Calculated properties

r²SCAN with the coupling to phonons gives CaIr4Si3 [P4/mmm] a linear specific heat coefficient at the r2SCAN level of 8.37 mJ/(mol K²).
r²SCAN predicts that Sc2TiN3 [Immm] has a volume of 10.6 A^3/atom.
r²SCAN gives Li2Ni3Zn4 [P-3m1] a room-temperature resistivity of 7.9 μΩ cm.
r²SCAN gives the ordered MgTe0.25Se0.5S0.25(201) surface [P-4m2] a surface formation energy of 0.60 J m⁻².
r²SCAN, of the electrons alone, at long wavelengths gives AlGeTe3 [R-3] a birefringence of 0.979 and a refractive index (RI) of 3.280.
the bands' velocities (r²SCAN, with PBEsol's spin-orbit correction) predicts that Hf2Ti2N3 [C2/m] has a plasma frequency (r2SCAN, with any SOC correction) of 3.69 eV.
r²SCAN+rVV10 predicts that chalcopyrite BeSiAs2 has a LTC in the direction of easiest heat flow at room temperature from the phonon Boltzmann equation at the r2SCAN level of 128.89 W/mK and a Δκ_L/κ_L from natural to isotopically pure composition (r2SCAN+vdW, 300 K) of 0.94 %.
Boltzmann equation in r²SCAN+rVV10, with P's mass set to 74.9 predicts that CaAs2P [P-1] (temperature: 300, mass of: P, mass: 74.9) (remark: without scattering by electrons) has a r2SCAN Boltzmann-transport lattice thermal conductivity κ_lat at room temperature, averaged over x, y and z, with the mass of one element artificially changed of 3.33 W/mK, a r2SCAN Boltzmann-transport lattice thermal conductivity κ_l along the best-conducting direction at room temperature after mass substitution on one element of 4.44 W/mK, a smallest principal component of the lattice thermal conductivity tensor at room temperature from the Boltzmann transport equation with r²SCAN and a modified mass for one element of 2.46 W/mK, a lattice thermal conductivity anisotropy κ_max/κ_min at room temperature with one element's mass changed (BTE, r2SCAN) of 1.81, a mean phonon thermal conductivity of the isotopically pure crystal at room temperature from the Boltzmann transport equation in r2SCAN, with the mass of one element altered of 3.34 W/mK and a BTE-calculated LTC along the a axis at room temperature using r2SCAN with one element assigned a different mass of 2.63 W/mK.
r²SCAN gives alpha-MnMoO4-type chromium(III) vanadate an enthalpy of formation of -2.49 eV/atom.
HSE06, of the electrons alone, at long wavelengths predicts that ZrOTe [P4/nmm] has a birefringence of 0.907 and a refractive index (RI) of 2.955.
HSE06+D3 predicts that rock-salt cadmium monosulfide [Fm-3m] has a calculated lowest direct bandgap of 3.10 eV, a ρ_calc of 6.18 g cm⁻³ and a decomposition energy (negative if stable) of 42 meV per atom. Measurements on CdS (P63mc) find a band gap of 2.42 eV and a density of 4.8 g/cm³ (Ag-activated scintillator).
rev-vdW-DF2 gives Li5PSe4Cl2 [Amm2] a volume of 20.5 A^3/atom.